## Ga4TeSe2S (Cm), -2.4% biaxial strain in the (001) plane
rev-vdW-DF2 results
cell parameter a: 10.65 angstrom
b-axis lattice constant: 6.195 angstrom
c: 7.678 angstrom
D_calc: 5.287 g/cc
mean NN distance: 2.517 angstrom
d_min(Se–first shell): 2.447 angstrom

## ordered W0.75Mo0.25O3 (I4mm)
LDA results
cell parameter a: 7.495 angstrom
c: 7.776 angstrom
D_calc: 6.382 g/cc
mean NN distance: 1.823 angstrom
d_min(W–first shell): 1.756 angstrom
longest W bond length in the first coordination shell: 2.115 angstrom

## ordered ZnS0.75Te0.25 (Cm), at 2 GPa
PBE results
cell parameter a: 14.61 angstrom
b-axis lattice constant: 3.944 angstrom
c: 6.803 angstrom
D_calc: 4.643 g/cc
mean NN distance: 2.378 angstrom
d_min(S–first shell): 2.332 angstrom

## Ag4Fe2K2O5 (P21/c)
PBE+U results
cell parameter a: 6.726 angstrom
b-axis lattice constant: 6.962 angstrom
c: 11.88 angstrom
cell angle beta (conventional cell): 121.4 deg

## NiPtSi2 (Pmn21), -1% uniaxial strain along [100]
PBEsol results
cell parameter a: 3.462 angstrom
b-axis lattice constant: 5.364 angstrom
c: 5.780 angstrom
D_calc: 9.591 g/cc
mean NN distance: 2.343 angstrom
d_min(Ni–first shell): 2.344 angstrom

## C2NaO6Y (C2), +1.6% uniaxial strain along [100]
PBE results
cell parameter a: 7.109 angstrom
b-axis lattice constant: 5.094 angstrom
c: 7.498 angstrom
D_calc: 3.059 g/cc
mean NN distance: 1.509 angstrom
d_min(Na–first shell): 2.389 angstrom

## SnPb2Si3Ge6 (P31m), -2.4% biaxial strain in the (0001) plane
r²SCAN results
cell parameter a: 7.018 angstrom
c: 6.963 angstrom
D_calc: 5.887 g/cc
mean NN distance: 2.489 angstrom
d_min(Pb–first shell): 2.616 angstrom
longest Pb bond length in the first coordination shell: 2.667 angstrom

## ordered Mg0.5Hg0.5Te (P4/mmm)
r²SCAN results
cell parameter a: 4.263 angstrom
c: 6.056 angstrom
D_calc: 7.244 g/cc
mean NN distance: 3.014 angstrom

## CNa4O6Zr (C2)
PBE results
cell parameter a: 11.14 angstrom
b-axis lattice constant: 6.020 angstrom
c: 6.304 angstrom
D_calc: 2.734 g/cc
mean NN distance: 1.832 angstrom
cell angle beta (conventional cell): 123.2 deg

## Ag2PbSnTe4 (I-4), -0.8% biaxial strain in the (001) plane
PBEsol results
cell parameter a: 6.461 angstrom
c: 13.58 angstrom
D_calc: 6.164 g/cc
mean NN distance: 2.802 angstrom
d_min(Te–first shell): 2.750 angstrom
longest Te bond length in the first coordination shell: 3.100 angstrom

## GaLiSTe (R3m)
PBEsol results
cell parameter a: 4.094 angstrom
c: 20.34 angstrom
D_calc: 3.987 g/cc
mean NN distance: 2.355 angstrom

## GaLaO6Sc2 (R3)
PBE results
cell parameter a: 5.478 angstrom
c: 14.23 angstrom
D_calc: 5.314 g/cc
mean NN distance: 2.066 angstrom
d_min(Sc–first shell): 2.061 angstrom
longest Sc bond length in the first coordination shell: 2.187 angstrom

## BEuRe2Si (Cmcm)
PBE+U results
cell parameter a: 4.216 angstrom
b-axis lattice constant: 10.68 angstrom
c: 7.474 angstrom

## Mg2N2Sr (P-3m1)
PBE results
cell parameter a: 3.639 angstrom
c: 6.397 angstrom
D_calc: 3.717 g/cc
mean NN distance: 2.294 angstrom
d_min(N–first shell): 2.177 angstrom
longest N bond length in the first coordination shell: 2.248 angstrom
measured: a = 3.622, c = 6.359 Å

## lutetium orthoaluminate (C2/m)
PBE results
cell parameter a: 11.32 angstrom
b-axis lattice constant: 3.142 angstrom
c: 6.817 angstrom
D_calc: 7.087 g/cc
mean NN distance: 1.966 angstrom
cell angle beta (conventional cell): 104.9 deg
measured: LuAlO3 (perovskite, Pnma): density = 8.3 g/cm³ (single crystal, Ce-activated)

## SnTeO4 (Cmmm), at 10 GPa
PBEsol results
cell parameter a: 6.808 angstrom
b-axis lattice constant: 6.822 angstrom
c: 3.271 angstrom
D_calc: 6.783 g/cc
mean NN distance: 2.059 angstrom
d_min(Te–first shell): 2.128 angstrom

## GaNd (Cmcm)
PBE results
cell parameter a: 4.542 angstrom
b-axis lattice constant: 11.32 angstrom
c: 4.189 angstrom
D_calc: 6.601 g/cc
mean NN distance: 2.911 angstrom
d_min(Ga–first shell): 2.632 angstrom
measured: a = 4.435, b = 11.23, c = 4.182 Å (diffraction, on the paper's own axes)

## ordered Sn0.2Si0.8C (P3m1), +2% uniaxial strain along [0001]
PBEsol results
cell parameter a: 3.168 angstrom
c: 13.33 angstrom
D_calc: 4.172 g/cc
mean NN distance: 1.924 angstrom
d_min(C–first shell): 1.866 angstrom
longest C bond length in the first coordination shell: 2.061 angstrom

## Mn2Na2Nb4O13 (C2/m)
PBE+U results
cell parameter a: 16.34 angstrom
b-axis lattice constant: 3.858 angstrom
c: 9.769 angstrom
cell angle beta (conventional cell): 98.00 deg

## ordered Cd0.2Zn0.8S (R3m)
PBEsol results
cell parameter a: 3.842 angstrom
c: 47.59 angstrom
D_calc: 4.375 g/cc
mean NN distance: 2.336 angstrom
d_min(Cd–first shell): 2.467 angstrom
longest Cd bond length in the first coordination shell: 2.507 angstrom

## IrMnO6Sr2 (P21/c)
PBE+U results
cell parameter a: 5.689 angstrom
b-axis lattice constant: 5.724 angstrom
c: 9.827 angstrom
cell angle beta (conventional cell): 125.2 deg

## HfS2SnTe2, isolated sheet, -1.5% uniaxial strain in its plane, at right angles to a shortest lattice vector
PBEsol results
cell parameter a: 3.751 angstrom
b-axis lattice constant: 6.693 angstrom
mean NN distance: 2.634 angstrom
thickness t measured between outermost atomic centres: 3.316 angstrom
d_min(Te–first shell): 2.882 angstrom
longest Te bond length in the first coordination shell: 2.957 angstrom

## Mo3Nb2W2 (R3m), at 20 GPa
PBEsol results
cell parameter a: 2.939 angstrom
c: 42.91 angstrom
D_calc: 13.06 g/cc
mean NN distance: 2.631 angstrom
d_min(Nb–first shell): 2.654 angstrom
longest Nb bond length in the first coordination shell: 2.939 angstrom

## Cd3SeTe2 (P3m1), at 6 GPa
LDA results
cell parameter a: 4.312 angstrom
c: 10.53 angstrom
D_calc: 6.575 g/cc
mean NN distance: 2.612 angstrom
d_min(Te–first shell): 2.675 angstrom
longest Te bond length in the first coordination shell: 2.700 angstrom